Computed values

NaCrMn3O8 [P-1] by PBEsol -> magnetic moment 0.0 μB per atom
phenacite-type Ge3N4, +1% biaxial strain in the (0001) plane by PBE -> volume 13 Å³ per atom
Cu5MnO4 (copper manganese oxide) [#41] by PBE+U -> largest spin moment on one atom 4.520 μB
AuCuIn [P63/mmc] by PBE (remark: doubtful: it includes the strain energy of another functional's geometry) -> formation energy 0.0 eV per atom
fluorite TiO2 [Fm-3m] by rigid-ion Morse (force field) -> lowest optical phonon at the zone centre (negative if imaginary) 114.0 cm⁻¹
Ge3S2Se [#139] by TPSS -> lowest optical phonon at the zone centre (negative if imaginary) -111.9 cm⁻¹
GeSi2C3 [P3m1] by LDA (remark: doubtful: it includes the strain energy of another functional's geometry) -> formation energy 0.6 eV per atom
TaMo3N4 (tantalum molybdenum nitride) [#166], at 3 GPa by PBE -> calculated band gap 0.0 eV
TiPBr [P3m1], -1.5% biaxial strain in the (0001) plane, other dimensions held by PBE+D3(BJ) -> energy relative to the unstrained cell 4.556 meV/atom, mean in-plane stress, positive in tension -2.181 GPa
In2PSb [#160], at 4 GPa by PBEsol -> change in volume -6.307 %
trigonal Te, -1.5% uniaxial strain along [11-20] by PBEsol -> lattice constant a 4.310 Å, lattice constant c 5.987 Å, density 6.665 g/cm³, mean distance to the nearest neighbour 2.912 Å, shortest distance from Te to its first shell of neighbours 2.910 Å, longest distance from Te to its first shell of neighbours 2.916 Å; vs experimental value: unstrained Te (hexagonal-rhombohedral, metallic, P3121): density = 6.24 g/cm³; unstrained Te (α (γSe type), P3121): a = 4.457, c = 5.926 Å (298 K)
MoSSe, isolated sheet, +1% biaxial strain in its plane by rSCAN (remark: doubtful) -> electron affinity 4.1 eV
BaAl2 [Fd-3m] by r2SCAN (remark: doubtful) -> density of states within about 0.2 eV of the Fermi level 0.444 states/eV per atom
MoHf2C3 (molybdenum hafnium carbide) [#186], +4.5% uniaxial strain along [11-20] by PBEsol -> volume 14 Å³ per atom
intermetallic FeRu [#123], +1% uniaxial strain along [100] by PBE+D2 (remark: doubtful) -> volume 12 Å³ per atom
Sn5SbAs6 [Cm] by PBE -> formation energy 0.0 eV per atom
Pb2SeCTe5 [#156], at 2 GPa by LDA -> volume 27 Å³ per atom
Mo2W2S7Se, isolated sheet, +2% biaxial strain in its plane by HSE06 (remark: doubtful) -> ionization energy 6.0 eV
GaAlN2 (gallium aluminum nitride) [#26], -2% uniaxial strain along [010] by PBEsol -> static dielectric constant 9
Li4FeTe3O12 [P2] by PBE+U -> largest spin moment on one atom 4.300 μB
NbTaAsP [#8] by PBE -> shortest distance from As to its first shell of neighbours 2.608 Å, longest distance from As to its first shell of neighbours 2.629 Å
NbW2MoSi8 (niobium tungsten molybdenum silicide) [#10] by PET-MAD-S 1.6 (machine-learned potential) -> lowest optical phonon at the zone centre (negative if imaginary) 135.3 cm⁻¹
scacchite (MnCl2) [R-3m] by PBE+D2 (remark: not the ground state) -> volume 23 Å³ per atom
BaSe3 (barium selenide) [#113], +0.75% biaxial strain in the (001) plane by mBJ -> calculated band gap 1.6 eV; vs experimental value: unstrained BaSe3 (P-421m): band gap = 1.6 eV (powder, optical absorption edge)
intermetallic Ta5NbRu6 [#12], at 2 GPa by r2SCAN -> lattice constant a 12.91 Å, lattice constant b 4.303 Å, lattice constant c 8.041 Å, density 14.11 g/cm³, mean distance to the nearest neighbour 2.697 Å, shortest distance from Ru to its first shell of neighbours 2.651 Å
ScBi2AlO6 (scandium bismuth aluminum oxide) [#146] by PW91 -> formation energy -2.3 eV per atom
Nb2TiVSe8 (niobium titanium vanadium selenide) [#12], -0.75% biaxial strain in the (001) plane by MACE-MPA-0 (machine-learned potential) -> energy relative to the unstrained cell 0.869 meV/atom, mean in-plane stress, positive in tension -0.895 GPa
Ge2SiN4 [I-42d], -3.6% biaxial strain in the (001) plane by HSE06@PBE -> calculated smallest direct gap 4.446 eV
ScBiO3 (scandium bismuth oxide) [#9] by r2SCAN+rVV10 -> calculated band gap 3.0 eV
α-BiI, started as C2/m (form 2) by PW91 (remark: doubtful: it includes the strain energy of another functional's geometry) -> energy relative to the C2/m (form 1) structure 4.73 meV/atom
Ba2Cs2Cl3Br3 [#115], on the lattice of Cs2Pb2Cl3Br3 by HSE06@PBE -> calculated smallest direct gap 5.324 eV
InGaAlN3 (indium gallium aluminum nitride) [#156] by HSE06@PBE -> calculated band gap 1.6 eV